Relaxed structures from a DFT study of 3C-SiC (F-43m) with O on 1.56% of the Si sites (7.6×10²⁰ cm⁻³); periodic array of neutral dopants, at the undoped r2SCAN lattice

They can include metastable forms, forms that only their symmetry keeps from distorting, and reference structures, such as a clean host or a free molecule. Many lattices were held, and may come from another functional.

A doped cell (64 C, 1 O and 63 Si atoms, net moment 2 μB), relaxed in r2SCAN on the undoped crystal's lattice:
128
Lattice="0 8.7134 8.7134 8.7134 0 8.7134 8.7134 8.7134 0" pbc="T T T"
C 1.168 0.981 0.981
C 3.261 3.257 1.084
C 5.418 5.427 1.093
C 7.459 7.471 1.242
Si 6.527 4.357 2.182
Si 8.71 6.523 2.191
C 1.084 3.232 3.232
C 3.261 1.084 3.257
C 5.436 3.267 3.267
C 3.249 5.441 3.272
C 7.618 5.433 3.281
C 5.418 7.62 3.286
C 9.807 7.615 3.262
C 7.627 9.788 3.251
Si 8.716 8.706 4.348
Si 6.549 10.891 4.346
Si 10.885 10.883 4.347
Si 6.527 2.182 4.357
Si 0.003 4.357 4.357
Si 4.346 4.357 4.357
Si 8.709 4.357 4.357
Si 6.527 6.532 4.357
C 5.418 1.093 5.427
C 3.249 3.272 5.441
C 7.618 3.281 5.433
C 5.436 5.447 5.447
C 9.804 5.443 5.443
C 7.625 7.621 5.44
C 11.978 7.621 5.443
C 5.46 9.805 5.437
C 9.8 9.799 5.441
C 7.631 11.982 5.445
C 1.084 5.481 5.481
C 3.261 7.629 5.456
Si 8.71 2.191 6.523
Si 6.527 4.357 6.532
Si 4.355 6.538 6.538
Si 8.714 6.532 6.532
Si 13.067 6.533 6.533
Si 6.542 8.713 6.531
Si 10.889 8.712 6.533
Si 15.219 8.715 6.524
Si 4.384 10.904 6.523
Si 8.717 10.892 6.535
Si 13.055 10.897 6.53
Si 6.549 13.081 6.536
Si 10.885 13.08 6.543
C 7.459 1.242 7.471
C 5.418 3.286 7.62
C 9.807 3.262 7.615
C 7.625 5.44 7.621
C 11.978 5.443 7.621
C 3.261 5.456 7.629
C 5.455 7.622 7.622
C 9.801 7.622 7.622
C 14.148 7.623 7.623
C 3.311 9.818 7.609
C 7.627 9.803 7.624
C 11.974 9.803 7.623
C 5.46 11.99 7.622
C 9.8 11.985 7.628
C 7.627 14.176 7.639
C 1.168 7.732 7.732
Si 8.716 4.348 8.706
Si 6.542 6.531 8.713
Si 10.889 6.533 8.712
Si 15.219 6.524 8.715
O 0.468 8.713 8.713
Si 4.376 8.713 8.713
Si 8.715 8.713 8.713
Si 13.063 8.713 8.713
Si 6.542 10.896 8.714
Si 10.889 10.894 8.715
Si 15.219 10.903 8.712
Si 8.716 13.079 8.721
Si 13.063 13.078 8.717
Si 10.922 15.249 8.752
C 7.627 3.251 9.788
C 5.46 5.437 9.805
C 9.8 5.441 9.799
C 3.311 7.609 9.818
C 7.627 7.624 9.803
C 11.974 7.623 9.803
C 5.455 9.805 9.805
C 9.801 9.804 9.804
C 14.148 9.804 9.804
C 7.625 11.986 9.806
C 11.978 11.984 9.806
C 9.807 14.165 9.811
Si 17.417 10.823 10.823
Si 6.549 4.346 10.891
Si 10.885 4.347 10.883
Si 4.384 6.523 10.904
Si 8.717 6.535 10.892
Si 13.055 6.53 10.897
Si 6.542 8.714 10.896
Si 10.889 8.715 10.894
Si 15.219 8.712 10.903
Si 4.355 10.888 10.888
Si 8.714 10.895 10.895
Si 13.067 10.893 10.893
Si 10.895 13.071 10.898
Si 10.922 17.388 10.891
C 7.631 5.445 11.982
C 5.46 7.622 11.99
C 9.8 7.628 11.985
C 7.625 9.806 11.986
C 11.978 9.806 11.984
C 9.804 11.983 11.983
C 14.167 11.979 11.979
C 11.991 14.157 11.984
Si 6.549 6.536 13.081
Si 10.885 6.543 13.08
Si 8.716 8.721 13.079
Si 13.063 8.717 13.078
Si 10.895 10.898 13.071
Si 13.08 13.07 13.07
Si 10.895 15.242 13.069
Si 13.063 17.423 13.062
C 7.627 7.639 14.176
C 9.807 9.811 14.165
C 11.991 11.984 14.157
C 14.167 14.161 14.161
Si 10.922 8.752 15.249
Si 10.895 13.069 15.242
Si 17.417 15.317 15.317
Si 10.922 10.891 17.388
Si 13.063 13.062 17.423

A doped cell (64 C, 1 O and 63 Si atoms), relaxed in r2SCAN on the undoped crystal's lattice:
128
Lattice="0 8.7134 8.7134 8.7134 0 8.7134 8.7134 8.7134 0" pbc="T T T"
Si 4.358 4.358 -0.002
O 8.518 8.518 0.195
C 3.268 3.268 1.089
C 5.455 5.455 1.087
C 7.651 7.651 1.063
C 1.167 1.167 1.192
Si 4.356 2.178 2.178
Si 2.178 4.356 2.178
C 3.273 1.089 3.272
C 1.089 3.273 3.272
C 5.448 3.27 3.265
C 3.27 5.448 3.265
C 7.626 5.455 3.258
C 5.455 7.626 3.258
C 9.806 7.622 3.271
C 7.622 9.806 3.271
Si 2.179 2.179 4.355
Si 6.535 2.178 4.357
Si 4.358 4.358 4.356
Si 8.715 4.358 4.355
Si 2.178 6.535 4.357
Si 6.538 6.538 4.354
Si 4.358 8.715 4.355
Si 8.714 8.714 4.357
C 5.441 1.089 5.44
C 3.268 3.268 5.445
C 7.624 3.268 5.445
C 1.089 5.441 5.44
C 5.448 5.448 5.443
C 9.803 5.445 5.447
C 3.268 7.624 5.445
C 7.625 7.625 5.446
C 11.981 7.623 5.446
C 5.445 9.803 5.447
C 9.803 9.803 5.445
C 7.623 11.981 5.446
Si 4.359 2.179 6.535
Si 2.179 4.359 6.535
Si 6.535 4.356 6.536
Si 10.891 4.355 6.536
Si 4.356 6.535 6.536
Si 8.713 6.535 6.536
Si 6.535 8.713 6.536
Si 10.892 8.714 6.535
Si 4.355 10.891 6.536
Si 8.714 10.892 6.535
C 7.521 1.167 7.547
C 1.167 7.521 7.547
C 5.441 3.273 7.625
C 9.802 3.267 7.625
C 3.273 5.441 7.625
C 7.624 5.446 7.625
C 11.98 5.445 7.624
C 5.446 7.624 7.625
C 9.803 7.625 7.624
C 14.156 7.622 7.621
C 3.267 9.802 7.625
C 7.625 9.803 7.624
C 11.982 9.803 7.624
C 5.445 11.98 7.624
C 9.803 11.982 7.624
C 7.622 14.156 7.621
Si 4.357 4.357 8.716
Si 8.712 4.355 8.715
Si 6.534 6.534 8.714
Si 10.891 6.535 8.713
Si 4.355 8.712 8.715
Si 8.713 8.713 8.714
Si 13.07 8.714 8.713
Si 6.535 10.891 8.713
Si 10.892 10.892 8.713
Si 15.243 10.897 8.726
Si 8.714 13.07 8.713
Si 10.897 15.243 8.726
C 7.62 3.271 9.807
C 5.445 5.445 9.804
C 9.802 5.446 9.802
C 3.271 7.62 9.807
C 7.624 7.624 9.803
C 11.981 7.625 9.802
C 5.446 9.802 9.802
C 9.803 9.803 9.802
C 14.156 9.806 9.805
C 7.625 11.981 9.802
C 11.981 11.981 9.804
C 9.806 14.156 9.805
Si 6.533 4.359 10.893
Si 4.359 6.533 10.893
Si 8.712 6.534 10.892
Si 13.073 6.538 10.889
Si 6.534 8.712 10.892
Si 10.891 8.713 10.892
Si 15.251 8.733 10.889
Si 8.713 10.891 10.892
Si 13.067 10.893 10.895
Si 17.414 10.897 10.897
Si 6.538 13.073 10.889
Si 10.893 13.067 10.895
Si 8.733 15.251 10.889
Si 10.897 17.414 10.897
C 7.622 5.445 11.981
C 5.445 7.622 11.981
C 9.802 7.624 11.981
C 7.624 9.802 11.981
C 11.98 9.803 11.981
C 9.803 11.98 11.981
C 14.158 11.981 11.982
C 11.981 14.158 11.982
Si 8.711 4.357 13.069
Si 6.533 6.533 13.068
Si 4.357 8.711 13.069
Si 8.712 8.712 13.071
Si 10.891 10.891 13.072
Si 15.245 10.893 13.073
Si 13.069 13.069 13.071
Si 10.893 15.245 13.073
C 7.62 7.62 14.156
C 9.802 9.802 14.16
C 11.98 11.98 14.16
C 14.158 14.158 14.159
Si 15.245 13.067 15.247
Si 13.067 15.245 15.247
Si 17.414 15.243 15.243
Si 15.243 17.414 15.243
Si 10.881 8.725 15.259
Si 8.725 10.881 15.259
Si 10.881 10.881 17.415
Si 15.251 15.251 17.407

A doped cell (64 C, 1 O and 63 Si atoms), relaxed in r2SCAN on the undoped crystal's lattice:
128
Lattice="0 8.7134 8.7134 8.7134 0 8.7134 8.7134 8.7134 0" pbc="T T T"
O 0 0 0
C 1.124 1.124 1.124
C 3.264 3.264 1.087
C 5.449 5.449 1.087
C 7.59 7.59 1.124
Si 4.355 2.177 2.177
Si 2.177 4.355 2.177
Si 6.536 4.359 2.177
Si 4.359 6.536 2.177
C 3.264 1.087 3.264
C 1.087 3.264 3.264
C 5.446 3.267 3.267
C 3.267 5.446 3.267
C 7.626 5.449 3.264
C 5.449 7.626 3.264
C 9.805 7.622 3.27
C 7.622 9.805 3.27
Si 2.177 2.177 4.355
Si 6.536 2.177 4.359
Si 4.357 4.357 4.357
Si 2.177 6.536 4.359
Si 6.536 6.536 4.355
Si 10.893 6.534 4.358
Si 8.713 8.713 4.356
Si 6.534 10.893 4.358
C 5.449 1.087 5.449
C 3.267 3.267 5.446
C 7.626 3.264 5.449
C 1.087 5.449 5.449
C 5.446 5.446 5.446
C 9.803 5.446 5.446
C 3.264 7.626 5.449
C 7.625 7.625 5.446
C 11.981 7.623 5.446
C 5.446 9.803 5.446
C 9.802 9.802 5.446
C 7.623 11.981 5.446
Si 4.359 2.177 6.536
Si 2.177 4.359 6.536
Si 6.536 4.355 6.536
Si 10.893 4.358 6.534
Si 4.355 6.536 6.536
Si 8.714 6.535 6.535
Si 13.069 6.534 6.534
Si 6.535 8.714 6.535
Si 10.892 8.713 6.535
Si 4.358 10.893 6.534
Si 8.713 10.892 6.535
Si 6.534 13.069 6.534
C 7.59 1.124 7.59
C 5.449 3.264 7.626
C 9.805 3.27 7.622
C 3.264 5.449 7.626
C 7.625 5.446 7.625
C 11.981 5.446 7.623
C 1.124 7.59 7.59
C 5.446 7.625 7.625
C 9.803 7.624 7.624
C 14.157 7.622 7.622
C 3.27 9.805 7.622
C 7.624 9.803 7.624
C 11.981 9.802 7.625
C 5.446 11.981 7.623
C 9.802 11.981 7.625
C 7.622 14.157 7.622
Si 8.713 4.356 8.713
Si 6.535 6.535 8.714
Si 10.892 6.535 8.713
Si 4.356 8.713 8.713
Si 8.713 8.713 8.713
Si 13.07 8.713 8.713
Si 6.535 10.892 8.713
Si 10.892 10.892 8.714
Si 15.254 10.886 8.73
Si 8.713 13.07 8.713
Si 13.07 13.07 8.715
Si 10.886 15.254 8.73
C 7.622 3.27 9.805
C 5.446 5.446 9.803
C 9.802 5.446 9.802
C 3.27 7.622 9.805
C 7.624 7.624 9.803
C 11.981 7.625 9.802
C 5.446 9.802 9.802
C 9.803 9.803 9.803
C 14.157 9.805 9.805
C 7.625 11.981 9.802
C 11.981 11.981 9.803
C 9.805 14.157 9.805
Si 6.534 4.358 10.893
Si 4.358 6.534 10.893
Si 8.713 6.535 10.892
Si 6.535 8.713 10.892
Si 10.892 8.714 10.892
Si 15.254 8.73 10.886
Si 8.714 10.892 10.892
Si 13.069 10.893 10.893
Si 17.41 10.886 10.886
Si 10.893 13.069 10.893
Si 8.73 15.254 10.886
Si 10.886 17.41 10.886
C 7.623 5.446 11.981
C 5.446 7.623 11.981
C 9.802 7.625 11.981
C 7.625 9.802 11.981
C 11.981 9.803 11.981
C 9.803 11.981 11.981
C 14.159 11.981 11.981
C 11.981 14.159 11.981
Si 6.534 6.534 13.069
Si 8.713 8.713 13.07
Si 13.07 8.715 13.07
Si 10.893 10.893 13.069
Si 8.715 13.07 13.07
Si 13.07 13.07 13.07
Si 17.425 13.07 13.07
Si 13.07 17.425 13.07
C 7.622 7.622 14.157
C 9.805 9.805 14.157
C 11.981 11.981 14.159
C 14.159 14.159 14.159
Si 10.886 8.73 15.254
Si 8.73 10.886 15.254
Si 17.41 15.254 15.254
Si 15.254 17.41 15.254
Si 10.886 10.886 17.41
Si 13.07 13.07 17.425
Si 15.254 15.254 17.41
